Cd3STe2 (11-20) (P3m1, no. 156), 6.6 Å film / r2SCAN+D3(BJ)-ATM / computed smallest direct gap: 1.925 eV
Sr2CdSb2 (1 0 0) (Cmc21, no. 36), 9.5 Å film / TASK / computed smallest direct gap: 1.763 eV
ScGeTaO6 (1 0 0) (P42nm, no. 102), 4.6 Å film / HSE / computed smallest direct gap: 5.407 eV
ordered Cd0.5Zn0.5Te (0 1 0) (Pmc21, no. 26), 7.7 Å film / GW (G0W0@r2SCAN) / computed smallest direct gap: 3.168 eV
FrZnBi (11-20) (P-6m2, no. 187), 7.0 Å film / GGA-PBEsol / computed smallest direct gap: 0.652 eV
NaBeP (1 0 0) (P4/nmm, no. 129), 9.4 Å film / r2SCAN+D4 / computed smallest direct gap: 1.628 eV
LaTiO3 (0 0 1) (C2/m, no. 12), 11.7 Å film / HISS+SOC / computed smallest direct gap: 0.296 eV; vs measured: bulk LaTiO3 (Pnma): band gap 0.2 eV (300 K, optical conductivity)
MgZnSe2 (Pmn21), (100) surface, 8.2 Å film / HSE / computed smallest direct gap: 3.326 eV
ordered In0.5Ga0.5S0.5Se0.5 (P3m1, no. 156), sheet, 1 layer / HISS / computed smallest direct gap: 2.660 eV / hole mass (harmonic mean over directions): 0.288 m_e
ordered K0.5Na0.5CuTe (11-20) (P-3m1, no. 164), 4.4 Å film / SCAN+rVV10 / computed smallest direct gap: 2.334 eV
Y3ScC2Se2 (P3m1), (11-20) surface, 5.5 Å film / GGA-PBEsol / computed smallest direct gap: 0.277 eV
ordered Hg0.75Zn0.25Te (11-20) (R3m, no. 160), 4.5 Å film / HISS / computed smallest direct gap: 2.420 eV
NaIrS2 (11-20) (P-3m1, no. 164), 7.3 Å film / HSE / computed smallest direct gap: 1.337 eV
SrNiF6 (11-20) (R-3m, no. 166), 10.7 Å film / HSE / computed smallest direct gap: 3.759 eV
BaPb2F5I (P4/nmm) / GGA-PBEsol / computed smallest direct gap: 3.101 eV
Ca2MgO3 (1 0 0) (Immm, no. 71), 9.7 Å film / HSE03 / computed smallest direct gap: 3.021 eV